DFT results

## LaYSc2O6 (I-42m)
DFT (PBEsol) results
cell volume per atom: 12.6 Å³ per atom

## Al3Nb3N8 (Pm)
DFT (PBE) results
density: 4.085 g/cm³
average nearest-neighbor distance ⟨d_NN⟩: 1.907 Å
length of lattice vector a: 8.033 Å
lattice parameter b: 3.304 Å
unit-cell parameter c: 8.128 Å
angle β between the conventional lattice vectors a and c: 117.2 degrees

## KInTe2 (I4/mcm)
PET-OMAD-S (machine-learned potential) results
cell volume per atom: 33.3 Å³ per atom
measured: volume 33.78 Å³/atom (296 K, diffraction)

## K2PtF6 (P-3), neutral F interstitial, 27-atom cell, from the pure elements
WC results
remark: doubtful: it includes the strain energy of another functional's geometry
E_f: 0.60 eV